Simulation summary

MACE-MPA-0+D3(BJ) (machine-learned potential) gives ZnCSe₃ (R3̄c) a G_VRH of 15.62 GPa, a Young's modulus (Voigt–Reuss–Hill average) of 42.31 GPa, a C11 of 80.15 GPa, a C12 of 46.41 GPa, a C13 of 34.01 GPa and a C33 of 57.65 GPa.

PET-MAD-S 1.6 (machine-learned potential) predicts that AlB2As3 (I-4m2) has a G_VRH of 77.25 GPa, a Young's modulus (Voigt–Reuss–Hill average) of 183.8 GPa, a C11 of 198.2 GPa, a C12 of 27.38 GPa, a C13 of 60.27 GPa and a C33 of 200.2 GPa.

PET-OMAD-S (machine-learned potential) predicts that Sr₂TeSe (P4/mmm) has a G_VRH of 22.92 GPa, a Young's modulus (Voigt–Reuss–Hill average) of 56.67 GPa, a highest Γ-point phonon frequency of the simulation cell of 153.8 cm^-1, an E_mix (ref. SrSe and SrTe, both Fm3̄m) of 37.93 meV per atom, a Poisson's ratio (Voigt–Reuss–Hill average) of 0.236 and a longitudinal sound speed in the polycrystalline material of 3.722 km s⁻¹.

DFT (PBEsol) predicts that Al₃BN₄ (P4̄3m) has a G_VRH of 145.3 GPa, a Young's modulus (Voigt–Reuss–Hill average) of 360.5 GPa, a highest Γ-point phonon frequency of the simulation cell of 759.5 cm^-1, an E_mix (ref. BN and AlN, both F4̄3m) of 214.9 meV per atom, a Poisson's ratio (Voigt–Reuss–Hill average) of 0.240 and an empirically estimated Vickers hardness of 21.94 GPa.

When AgI (P63mc) is measured, the shear modulus is 4.39 GPa (wurtzite, 298 K, Hill average of measured single-crystal constants, ultrasonic pulse), the Young's modulus is 12 GPa (β), the C11 is 29.3 GPa (295 K), the C12 is 21.3 GPa (β, single crystal, 298 K, constant electric field) and the C13 is 19.6 GPa (wurtzite, 298 K). DFT (PBEsol) gives iodargyrite (silver iodide) a G_VRH of 6.38 GPa, a Young's modulus (Voigt–Reuss–Hill average) of 18.03 GPa, a C11 of 42.89 GPa, a C12 of 30.89 GPa and a C13 of 28.02 GPa.

EAM (force field) gives AgMo₃ (P4/mmm) (remark: doubtful: it relaxed to a cell whose proportions differ from the given one's by over 8%) a G_VRH of 94.09 GPa, a Young's modulus (Voigt–Reuss–Hill average) of 245.5 GPa, a C11 of 349.5 GPa, a C12 of 151.6 GPa, a C13 of 155.3 GPa and a C33 of 274.7 GPa.

As measured, SnO2 (P42/mnm) has a shear modulus of 101.7 GPa, a Young's modulus of 233 GPa, a C11 of 261.7 GPa (cassiterite (rutile structure), 298 K), a C12 of 177.2 GPa (cassiterite (rutile structure), 298 K), a C13 of 156 GPa (single crystal, ultrasonic pulse superposition) and a C33 of 449.6 GPa (cassiterite (rutile structure), 298 K). PET-OMAD-S (machine-learned potential) predicts that rutile SnO2 (P42/mnm) has a G_VRH of 61.43 GPa, a Young's modulus (Voigt–Reuss–Hill average) of 165.7 GPa, a C11 of 194.0 GPa, a C12 of 178.6 GPa, a C13 of 136.5 GPa and a C33 of 387.4 GPa.

DFT (PBEsol) gives antifluorite Rb2Se (Fm-3m) a G_VRH of 7.03 GPa, a Young's modulus (Voigt–Reuss–Hill average) of 18.31 GPa, a C11 of 26.74 GPa, a C12 of 9.80 GPa and a C44 of 6.20 GPa.

In the lab, TiSi2 (Fddd) shows a longitudinal speed of sound of 8.63 km/s (at room temperature, from the elastic constants, on a single crystal) and a transverse speed of sound of 5.34 km/s (at room temperature, from the elastic constants, on a single crystal). In the lab, TiSi2 (Fddd) at ambient pressure shows a shear modulus of 116.9 GPa (single crystal, Hill average of Nakamura's measured elastic constants), a Poisson's ratio of 0.24 and a Debye temperature of 662 K (single crystal, calorimetric, T^3 term of the specific heat). In the lab, TiSi2 (orthorhombic, Fddd) at ambient pressure shows a Young's modulus of 255.6 GPa. PET-OMAD-S (machine-learned potential) gives C54-titanium disilicide (at 8 GPa) a G_VRH of 114.7 GPa, a Young's modulus (Voigt–Reuss–Hill average) of 282.1 GPa, a Poisson's ratio (Voigt–Reuss–Hill average) of 0.230, a longitudinal sound speed in the polycrystalline material of 8.617 km s⁻¹, a polycrystalline shear wave velocity of 5.104 km s⁻¹ and a Debye temperature from elastic constants of 714.3 K.

PET-OMAD-S (machine-learned potential) predicts that TiAl3-type TaGa₃ has a G_VRH of 57.08 GPa, a Young's modulus (Voigt–Reuss–Hill average) of 149.7 GPa, a C11 of 189.9 GPa, a C12 of 145.4 GPa, a C13 of 68.42 GPa and a C33 of 248.7 GPa.

PET-OMAD-S (machine-learned potential) predicts that MgCdTe₂ (P4̄m2) has a G_VRH of 11.12 GPa, a Young's modulus (Voigt–Reuss–Hill average) of 30.37 GPa, a C11 of 56.33 GPa, a C12 of 23.96 GPa, a C13 of 33.21 GPa and a C33 of 45.75 GPa.

PET-OMAD-S (machine-learned potential) predicts that 2H-aluminum phosphide has a G_VRH of 40.24 GPa, a Young's modulus (Voigt–Reuss–Hill average) of 103.8 GPa, a C11 of 140.9 GPa, a C12 of 60.20 GPa, a C13 of 44.19 GPa and a C33 of 161.5 GPa.

Measurements on Ti (P6/mmm) at ambient pressure find a shear modulus of 60 GPa (polycrystal, resonant ultrasound), a Young's modulus of 152 GPa (polycrystal, resonant ultrasound), a C11 of 178.9 GPa (300 K, measured polycrystal stiffness), a C12 of 90.2 GPa (300 K, measured polycrystal stiffness), a C13 of 60.8 GPa (300 K, measured polycrystal stiffness) and a C33 of 228.4 GPa (300 K, measured polycrystal stiffness). PET-OMAD-S (machine-learned potential) gives ω-titanium (at 12 GPa) a G_VRH of 59.46 GPa, a Young's modulus (Voigt–Reuss–Hill average) of 156.7 GPa, a C11 of 253.9 GPa, a C12 of 115.8 GPa, a C13 of 79.47 GPa and a C33 of 237.5 GPa.

DFT (PBE) gives rock-salt calcium sulfide a G_VRH of 39.43 GPa, a Young's modulus (Voigt–Reuss–Hill average) of 96.19 GPa, a C11 of 123.8 GPa, a C12 of 23.90 GPa, a C44 of 33.65 GPa and a Poisson's ratio (Voigt–Reuss–Hill average) of 0.220.

MACE-MPA-0+D3(BJ) (machine-learned potential) gives ZnCS₃ (R3̄c) a G_VRH of 22.92 GPa, a Young's modulus (Voigt–Reuss–Hill average) of 61.89 GPa, a C11 of 117.8 GPa, a C12 of 67.52 GPa, a C13 of 48.08 GPa and a C33 of 79.36 GPa.

As measured, ZnS (F-43m) has a shear modulus of 31.5 GPa (295 K, Voigt-Reuss-Hill average of measured elastic constants), a Young's modulus of 75 GPa (zincblende), a C11 of 104 GPa (cubic, single crystal), a C12 of 65 GPa (sphalerite, single crystal, 298 K) and a C44 of 46.1 GPa (zincblende, 300 K). DFT (PBEsol) predicts that zinc-blende ZnS has a G_VRH of 34.54 GPa, a Young's modulus (Voigt–Reuss–Hill average) of 90.59 GPa, a C11 of 107.8 GPa, a C12 of 66.06 GPa and a C44 of 48.40 GPa.

PET-OMAD-S (machine-learned potential) predicts that CaNi₂Si₂ (I4/mmm) has a G_VRH of 51.61 GPa, a Young's modulus (Voigt–Reuss–Hill average) of 133.6 GPa, a C11 of 188.0 GPa, a C12 of 41.48 GPa, a C13 of 86.94 GPa and a C33 of 169.1 GPa.

Measurements on BN (cubic, F-43m) find a shear modulus of 405 GPa (polycrystal, 298 K, binderless sintered, grain size 2-12 um). Measurements on BN (hexagonal, P63/mmc) find a Young's modulus of 33.78 GPa (ceramic, 298 K, hot-pressed, perpendicular to pressing). DFT (PBEsol) predicts that w-BN (P63mc) has a G_VRH of 390.8 GPa, a Young's modulus (Voigt–Reuss–Hill average) of 876.6 GPa, a C11 of 952.2 GPa, a C12 of 139.2 GPa and a C13 of 59.25 GPa.

DFT (PBEsol) gives TlYTe₂ (R3̄m) a G_VRH of 21.88 GPa, a Young's modulus (Voigt–Reuss–Hill average) of 54.64 GPa, a C11 of 62.75 GPa, a C12 of 17.10 GPa and a C13 of 26.59 GPa.

PET-OMAD-S (machine-learned potential) gives Hf₃TaB₈ (P6/mmm) a G_VRH of 205.7 GPa, a Young's modulus (Voigt–Reuss–Hill average) of 475.8 GPa, a C11 of 541.2 GPa, a C12 of 49.64 GPa, a C13 of 140.4 GPa and a C33 of 347.5 GPa.

PET-OMAD-S (machine-learned potential) predicts that γ-molybdenum monocarbide has a G_VRH of 212.0 GPa, a Young's modulus (Voigt–Reuss–Hill average) of 522.1 GPa, a C11 of 562.1 GPa, a C12 of 166.4 GPa, a C13 of 181.8 GPa and a C33 of 757.9 GPa.

PET-OMAD-S (machine-learned potential) gives CaAl₂Si₂ (P3̄m1) a G_VRH of 35.30 GPa, a Young's modulus (Voigt–Reuss–Hill average) of 88.29 GPa, a C11 of 124.8 GPa, a C12 of 42.72 GPa, a C13 of 34.95 GPa and a C33 of 74.72 GPa.

PET-OMat-S (machine-learned potential) gives TaRuRhTi (P4mm) a G_VRH of 70.70 GPa, a Young's modulus (Voigt–Reuss–Hill average) of 191.2 GPa, a C11 of 334.8 GPa, a C12 of 137.2 GPa, a C13 of 166.8 GPa and a C33 of 323.4 GPa.

As measured, Al2Cu (I4/mcm) at ambient pressure has a shear modulus of 41.4 GPa (4.2 K, ultrasonic pulse-echo) and a Young's modulus of 110 GPa. PET-OMAD-S (machine-learned potential) predicts that C16 Al₂Cu (at 6 GPa) has a G_VRH of 42.32 GPa, a Young's modulus (Voigt–Reuss–Hill average) of 114.5 GPa, a C11 of 183.8 GPa, a C12 of 104.7 GPa, a C13 of 98.04 GPa and a C33 of 196.2 GPa.